BLYP predicts that the (11-20) surface of TiCo2Al2 [R3m] (8.2 Å film) (remark: doubtful: the cells may differ in a second way, such as a distortion that only some of them made, so their differences needn't come from the stated change) has a density of states within about 0.2 eV of the Fermi level of 0.990 states/eV per atom, a spin polarisation near the Fermi level of -10.27 % and a largest spin moment on one atom of 0.868 μB.

optPBE-vdW gives the (110) Al5NiPt2Ru2 surface [P4/mmm] (4.3 Å film) (remark: doubtful) a density of states within about 0.2 eV of the Fermi level of 0.746 states/eV per atom.

PBEsol+DMFT gives the (100) surface of Ta2NbSi2 [P4/mbm] (6.7 Å film) a calculated band gap of 0.00 eV.

PBE0 gives a neutral As-on-In antisite (next to 3 As and 1 P) in InAl2PAs2 [P3m1] (48-atom cell) a calculated widest gap near the Fermi level of 1.580 eV and a calculated gap between filled and empty levels of 1.580 eV.

AM05 gives ordered Ta2Nb2Hf0.5Ti0.5C5 [P2/m] a density of states within about 0.4 eV of the Fermi level of 0.307 states/eV per atom.

HSE06 gives CuIr4La2P3 [P-4m2] a density of states within about 0.4 eV of the Fermi level of 0.249 states/eV per atom.

MACE-MPA-0 (machine-learned potential) gives an I_{Se} center in Sc2Se [P-3m1] (1 in 9) a substitution energy of 2.21 eV.

r2SCAN+D3(BJ) gives a neutral S_{Se} center in SSeZr [P2/m] (24-atom cell) a mean outward shift of the defect site's first shell of neighbours of -0.024 Å and a largest shift of a host atom of 0.025 Å.

WC gives the (101) Cr4Mo surface [I4/m] (10.6 Å film) a work function of 4.18 eV.

PBEsol predicts that post-perovskite calcium iridate (remark: doubtful) has a volume of 11.1 Å³ per atom. Experiment gives it a volume of 11.29 Å³/atom (2 K, diffraction).

HSEsol predicts that MgHg2Te3 [Imm2] has a calculated band gap of 0.84 eV.

r2SCAN+SOC predicts that Ge4Sn3 [C2/m] (remark: doubtful: it includes the strain energy of another functional's geometry) has a formation energy of 0.04 eV per atom.

HSE06 gives C6Lu5Sc3 [P1] a transverse speed of sound in a polycrystal of 2.502 km/s and an elastic Debye temperature of 336.7 K.

r2SCAN gives the (110) CoGaHfNi surface [F-43m] (8.5 Å film) a mean distance to the nearest neighbour of 2.541 Å, a distance between the film's outermost nuclei of 6.556 Å and a shortest distance between two atoms of 2.493 Å.

r2SCAN predicts that Ba4YO5 [I4] has a lattice constant a of 8.475 Å, a lattice constant c of 5.466 Å, a density of 6.076 g/cm³, a mean distance to the nearest neighbour of 2.436 Å and a mean distance from Y to its 5 nearest neighbours of 2.297 Å.

r2SCAN gives a W_{Ti} center in N5Ti4 [I4/m] (1 in 16) a density of states within about 0.4 eV of the Fermi level of 0.258 states/eV per atom.